Computed values

Q: What does vdW-DF2 give for Ag4PdY (F-43m)?
A: The formation energy is -0.24 eV per atom.

Task: estimate the PBEsol result for YAlN2 (P3m1).
Answer: lowest optical phonon at the zone centre (negative if imaginary) 169.9 cm⁻¹, mean electronic relative permittivity 6.223, long-wavelength refractive index (mean over directions) 2.495 and birefringence (extraordinary less ordinary index) -0.138

Task: estimate the PBEsol result for As2Cd3O8 (P-1) (remark: without LO-TO splitting).
Answer: highest zone-center phonon 809 cm⁻¹

Q: What does r2SCAN give for B20 CoSi (P213) (-1.5% uniaxial strain along [111])?
A: The volume is 10.5 Å³ per atom.

Task: estimate the PBEsol result for LaLuNb2O8 (Cm).
Answer: highest zone-centre vibration of the computed cell 848.9 cm⁻¹ and energy of mixing from LaNbO4 and LuNbO4 in the Cmc21 structure 9.898 meV/atom

Q: What does RPA@r²SCAN give for TlHBr (Immm) (remark: doubtful: it includes the strain energy of another functional's geometry)?
A: The formation energy is -0.65 eV per atom.

Q: What does r2SCAN give for InN4Sc2Y (Pmmm) (remark: doubtful)?
A: The hole mass (harmonic mean over directions) is 0.592 m_e.

Q: What does TASK give for CsLuO2 (P6_3/mmc) (constrained to the RbLuO2 lattice)?
A: The calculated smallest direct gap is 4.356 eV.

Task: estimate the HSE06 result for ordered Sc0.5Ga0.5N (R-3m) (under uniaxial strain of +0.8% in the [11-20] direction).
Answer: calculated band gap 2.62 eV

Task: estimate the HSE12 result for SiTaZr (I4/mmm).
Answer: calculated band gap 0.00 eV

Q: What does optB88-vdW give for AgScSn (P-6m2) (constrained to the ScAgGa lattice)?
A: The density of states within about 0.2 eV of the Fermi level is 0.556 states/eV per atom and the mean Fermi velocity is 4.656 10⁵ m/s.

Q: What does r2SCAN give for plattnerite (O2Pb) (+2.4% (100) biaxial strain, out-of-plane dimension fixed)?
A: The lowest optical phonon at the zone centre (negative if imaginary) is 87.20 cm⁻¹.

Task: estimate the PBEsol result for BGaNP (P3m1) (-1.2% biaxial strain parallel to (0001)).
Answer: lowest optical phonon at the zone centre (negative if imaginary) 156.3 cm⁻¹, mean lattice thermal conductivity at 300 K 158.9 W/(m K), lattice thermal conductivity across the c axis at 300 K 185.6 W/(m K), lattice thermal conductivity along the c axis at 300 K 105.6 W/(m K) and mean lattice thermal conductivity at 300 K with a single isotope of each element 170.6 W/(m K)

Q: What does HSE06 give for Ag2CaGe (R-3m)?
A: The volume is 22.2 Å³ per atom.

Task: estimate the evGW@r²SCAN result for ε-In2S3.
Answer: calculated band gap 1.51 eV
As measured, In2S3 (I41/amd) has a band gap of 2.12 eV (powder, optical characterisation).

Q: What does r2SCAN give for La2RuSrY (P4/mmm)?
A: The density of states within about 0.2 eV of the Fermi level is 0.939 states/eV per atom, the Drude plasma energy (mean over directions) is 2.852 eV, the Drude plasma energy (in the basal plane) is 3.007 eV, the Drude plasma energy (along c) is 2.512 eV, the resistivity times mean free path, ρλ (mean over directions) is 22.65 10⁻¹⁶ Ω m² and the resistivity times mean free path, ρλ (in the basal plane) is 20.96 10⁻¹⁶ Ω m².